Calculated properties

crystal  space group  case  method  result  measured
RhTh3Te2  P4/mmm  -  Meep, on r2SCAN+rVV10  365 nm extinction ratio as a wire-grid polarizer 33.2 dB; wire grid polarizer transmission (365 nm) 64 %  -
Ga₂Te₂Se  Cc  -  derived from AMSET without the carriers' screening of phonons (r2SCAN's bands fitted to HSE06's, with spin-orbit coupling), and from the phonons' Boltzmann equation (r2SCAN+rVV10)  ZT_max (p-type, T = 600 K, κph scaled from 300 K) 0.251  -
Ba₃Sb₂P  P6̄2m  -  r²SCAN  lattice thermal conductivity along the a axis at room temperature from the Boltzmann transport equation with r2SCAN 1.62 W m-1 K-1; lattice thermal conductivity along the b axis at room temperature (BTE, r2SCAN) 1.62 W m-1 K-1; phonon thermal conductivity along the c axis at room temperature from r2SCAN Boltzmann transport calculations 2.01 W m-1 K-1; Λ50 at room temperature (phonon BTE, r2SCAN) 27.9 nm; directionally averaged lattice thermal conductivity κl at room temperature for a monoisotopic composition (Peierls–Boltzmann equation, r2SCAN) 1.76 W m-1 K-1; 4-phonon to total scattering rate ratio for heat-carrying modes (phonon BTE, r2SCAN, 300 K) 5.8 %  -
Ga3Te  R-3m  -  r2SCAN+rVV10  formation energy -0.01 eV/atom  -
BaGa2SiS6  P1  temperature: 300, grain: 20, mass of: Ba, mass: 20.0  Boltzmann equation in r2SCAN, with Ba's mass set to 20  average lattice thermal conductivity at room temperature for a grain size of 20 nm (BTE, r2SCAN, atomic mass of one element modified) 1.03 W m-1 K-1  -
Fe₃GaSi₂  P3̄m1  -  r²SCAN  bulk modulus B 252 GPa  -
calcite-type GaBO₃  -  -  r2SCANh  volume per atom 8.5 Å³/atom  volume 8.53 Å³/atom (100 K, diffraction)
RhSb₂  P2₁/c  -  r²SCAN  largest eigenvalue of κ_lat (r2SCAN, phonon BTE, T = 300 K) 17.82 W m-1 K-1; increase in κL from natural abundance to isotopically pure at room temperature in r2SCAN 1.19 %  -
ScCu₄Hg  F4̄3m  -  r2SCAN, with independent particles  film extinction coefficient at 365 nm 2.65; index of refraction of the film at 365 nm 2.09  -
Ga₂AlTe₃  C2/m  -  r2SCAN+D4  volume per atom 31.2 Å³/atom  -
CuMnBr₄  I4̄  -  HSE  calculated Eg^dir 1.87 eV  -
Ag₂MgSiSe₄  I4̄2m  -  r2SCAN+rVV10  bulk modulus B 57 GPa  -
V₁₀Ge₃Si₃  Fmm2  -  r²SCAN  formation energy -0.50 eV/atom  -
SnSe  I4mm  -  HSE06 with spin-orbit coupling  difference between the direct and fundamental band gaps (HSE06+SOC) 0.00 eV; HSE06 energy gap without minus with spin-orbit interaction 0.19 eV  -
antifluorite K₂Te  -  -  r2SCAN, of the electrons alone, at long wavelengths  refractive index anisotropy (Δn) 0.000; optical refractive index 1.800  -
Ag₂GeS₃(111̄) surface  Cc  -  r²SCAN  surface energy γ 0.35 J/m^2  -